With DFT-r2SCAN, we obtain for Al8 Cu1 Ru3 (Immm) a cell parameter a of 4.442 Å, a lattice constant b of 8.355 Å, a unit cell dimension c of 8.928 Å, a mass density of 5.839 g cm⁻³, a mean nearest-neighbour distance of 2.573 Å and a minimum atomic pair distance r_min of 2.551 Å. Calculations on B2 Ti3 (P4/mbm) with DFT-r2SCAN yield a cell parameter a of 6.034 Å and a unit cell dimension c of 3.225 Å. Calculations on Cd4 F6 O1 (P4_2/nmc) with DFT-r2SCAN yield a cell parameter a of 7.505 Å and a unit cell dimension c of 5.417 Å. As measured, it has a = 7.499, c = 5.406 Å (293 K, diffraction). Calculations on As replacing Te in Au1 K1 Te2 (P4/mbm) (1 in 16) with DFT-HSE06 yield a cell parameter a of 8.284 Å, a unit cell dimension c of 3.990 Å, a doped-site bond distance d_avg, averaged over the 2 nearest neighbours of 2.493 Å and a lattice volume change on a per-atom basis of -0.873 %.